Compound  Symmetry  Case  Functional  Remark  Result  measured
CeCuPb  No. 194  -  TASK  -  density of states within about 0.2 eV of the Fermi level 1.671 states/eV per atom; spin polarisation near the Fermi level 93.95 %; largest spin moment on one atom 0.940 μB  -
Fe5Co2Ni5  No. 12  +1.12% shear deformation between [010] and [001]  HSE06  -  computed band gap 0.00 eV  -
Sb4S3Se2Te  P3m1  -  HSE06+D3  -  computed smallest direct gap 0.775 eV  -
GdF3  No. 176  -  r2SCAN  -  net magnetic moment 1.75 μB per atom  GdF3 (Pnma): saturation moment per atom 1.75 μB (powder, 2 K, VSM magnetometry)
SrCaPd2CuGe3  No. 1  uniaxially strained by -1% along [001]  HSE06  -  density of states within about 0.4 eV of the Fermi level 0.384 states/eV per atom; energy relative to the unstrained cell 0.337 meV/atom; uniaxial stress, positive in tension -0.571 GPa  -
CoAl2SO8  No. 65  (001)-plane biaxial strain: +1.6%, cell clamped out of plane  r2SCAN  doubtful: two programs disagree under PBEsol  energy relative to the unstrained cell 5.983 meV/atom  -
Cd3STe2  No. 44  -3% (001) biaxial strain  r²SCAN+rVV10  -  volume 30.6 Å³ per atom  -
NbIr  P4/mmm  -  r2SCAN  -  elastic Debye temperature 359.2 K  -